First-principles data

Q: What does DFT (r2SCAN) give for rhombohedral potassium lithium niobium sulfide (KLiNb2S6) (space group R3) (+3% biaxial strain in the (10-10) plane)?
A: The volume is 27.2 Å³ per atom.

Task: estimate the DFT (LDA) result for w-InN (+0.75% biaxial strain in the (0001) plane).
Answer: volume 15.4 Å³ per atom
When unstrained InN (P63mc) is measured, the volume is 15.39 Å³/atom (diffraction).

Q: What does DFT (r2SCAN) give for monoclinic Tl2SiS3 (space group C2/m)?
A: The volume is 27.1 Å³ per atom.

Q: What does hybrid DFT (HSE06) give for CsKTeF6 (space group P312)?
A: The volume is 24.3 Å³ per atom.

Q: What does r²SCAN+D3(BJ) give for rhombohedral AsN9 (space group R-3)?
A: The volume is 14.5 Å³ per atom.

Q: What does SCAN give for cubic MgTiIrGa intermetallic (space group F-43m)?
A: The volume is 14.7 Å³ per atom.

Q: What does DFT (r2SCAN) give for monoclinic mercury lead tin sulfide (HgPb2SnS4) (space group C2/m)?
A: The volume is 24.8 Å³ per atom.

Q: What does HSE06+D3 give for CO2-III (space group Cmce)?
A: The volume is 15.2 Å³ per atom.
In experiments on CO2 (Pa-3), the volume is 14.82 Å³/atom (150 K, diffraction).

Q: What does hybrid DFT (HSE06) give for monoclinic tantalum selenide (Ta2Se3) (space group P2_1/m) (-1.5% biaxial strain in the (100) plane)?
A: The volume is 19.6 Å³ per atom.

Q: What does DFT (PBEsol) give for tetragonal strontium gallium niobium oxide (Sr2GaNbO6) (space group I4/m)?
A: The volume is 12.2 Å³ per atom.

Task: estimate the DFT (PBEsol) result for rhombohedral sodium silver antimonide (Na3Ag3Sb2) (space group R-3m).
Answer: volume 25.0 Å³ per atom

Task: estimate the DFT (r2SCAN) result for orthorhombic Cu2CdSiTe4 (space group Ama2).
Answer: volume 28.1 Å³ per atom

Q: What does BEEF-vdW give for Ge6Se5Te (space group C2/m) (at 2 GPa)?
A: The volume is 23.9 Å³ per atom.

Task: estimate the r²SCAN+D3(BJ)-ATM result for Pd4Cu3Sn2 (space group C2/m) (+2% biaxial strain in the (100) plane).
Answer: volume 15.2 Å³ per atom

Q: What does DFT (PBEsol) give for tetragonal Ba2TaGeO6 (space group P4/mmm)?
A: The volume is 13.4 Å³ per atom.

Q: What does optB88-vdW give for GaBN2 (space group P-4m2)?
A: The volume is 8.7 Å³ per atom.

Task: estimate the hybrid DFT (HSE06) result for tetragonal Zr3Fe2Ni intermetallic (space group I4/mmm) (remark: doubtful).
Answer: volume 17.2 Å³ per atom

Task: estimate the SCAN result for CuCd2InS4 (space group Cm).
Answer: volume 23.1 Å³ per atom

Task: estimate the DFT (r2SCAN) result for orthorhombic Nb5Pb intermetallic (space group Cmmm) (+0.5% biaxial strain in the (010) plane).
Answer: volume 19.0 Å³ per atom

Q: What does MACE-MPA-0 (machine-learned potential) give for Nb5Ge (space group P-62m)?
A: The volume is 17.8 Å³ per atom.

Q: What does DFT (r2SCAN) give for monoclinic hafnium silver zinc fluoride (Hf2Ag2ZnF14) (space group C2/m)?
A: The volume is 14.1 Å³ per atom.

Q: What does PET-MAD-S 1.6 (machine-learned potential) give for rhombohedral ordered PbS0.25Te0.75 (space group R-3m) (+3% biaxial strain in the (0001) plane)?
A: The volume is 33.6 Å³ per atom.

Q: What does DFT (LDA) give for tetragonal YbCo2Ga2 intermetallic (space group I4/mmm) (-1% biaxial strain in the (001) plane)?
A: The volume is 14.9 Å³ per atom.

Q: What does DFT (PBEsol) give for tetragonal magnesium lead phosphide (MgPbP2) (space group I-42d) (+1.6% uniaxial strain along [001])?
A: The volume is 26.3 Å³ per atom.

Task: estimate the PET-OMat-S (machine-learned potential) result for L21 MnCo2Si (+2.4% biaxial strain in the (001) plane).
Answer: volume 11.4 Å³ per atom
As measured, unstrained MnCo2Si (Fm-3m) has a volume of 11.09 Å³/atom (diffraction).

Task: estimate the DFT (r2SCAN) result for tetragonal gold silver antimonide (Au5AgSb) (space group P4/mmm).
Answer: volume 19.7 Å³ per atom

Task: estimate the DFT (PBEsol) result for orthorhombic Ni3Rh3Al2 intermetallic (space group Pmmm).
Answer: volume 12.2 Å³ per atom

Q: What does DFT (PBEsol) give for tetragonal Hf3Ru2Ni intermetallic (space group I4/mmm) (I4/mmm order with 67% unlike pairs)?
A: The volume is 16.3 Å³ per atom.

Task: estimate the DFT (r2SCAN) result for trigonal Ni7Cu2 intermetallic (space group P-31m) (at 4 GPa).
Answer: volume 10.5 Å³ per atom

Q: What does PET-OMat-S (machine-learned potential) give for monoclinic Sc2InSe4Cl (space group C2/m)?
A: The volume is 22.5 Å³ per atom.

Q: What does rev-vdW-DF2 give for TiZrS2Se2 (space group P-3m1)?
A: The volume is 21.9 Å³ per atom.

Task: estimate the hybrid DFT (HSE06) result for monoclinic InAl2GaSb3As (space group Pm) (+1% biaxial strain in the (001) plane).
Answer: volume 29.3 Å³ per atom